How well do first-principles methods describe B-type Ho2Si2O7?

### Density
| source | value | notes |
|---|---|---|
| DFT-r2SCAN | 6.39 g/cm³ | calculated |
| lab | 6110 kg/m³, or 6.11 g/cm³ | 293 K |

### Volume
| source | value | notes |
|---|---|---|
| DFT-r2SCAN | 11.76 Å³/atom | calculated |
| lab | 11.91 Å³/atom | diffraction |